Calculated properties

LDA run on TiCo (space group No. 166) (remark: doubtful: it includes the strain energy of another functional's geometry) finished: energy of formation = -0.4 eV per atom [experiment: TiCo (Pm-3m): formation enthalpy -82.6 kJ/mol (298 K, direct synthesis calorimetry)]